Simulation summary

## hexagonal elemental tin (space group #194)
PET-OMAD-S (machine-learned potential) results
remark: without LO-TO splitting
highest-frequency Γ mode without LO–TO splitting: 182 1/cm
expt.: Sn (beta-Sn, body-centred tetragonal, I41/amd): highest zone-centre phonon = 125.1 cm⁻¹ (300 K, Raman scattering)

## rock salt titanium monocarbide (space group #225)
MACE-MPA-0 (machine-learned potential) results
remark: without LO-TO splitting
highest-frequency Γ mode without LO–TO splitting: 461 1/cm

## BeZn2S2Se (space group P3m1), +1.5% biaxial strain in the (0001) plane
PBEsol results
remark: without LO-TO splitting
highest-frequency Γ mode without LO–TO splitting: 578 1/cm

## trigonal Al3CuNi (space group #156)
PET-OMat-S (machine-learned potential) results
remark: without LO-TO splitting
highest-frequency Γ mode without LO–TO splitting: 372 1/cm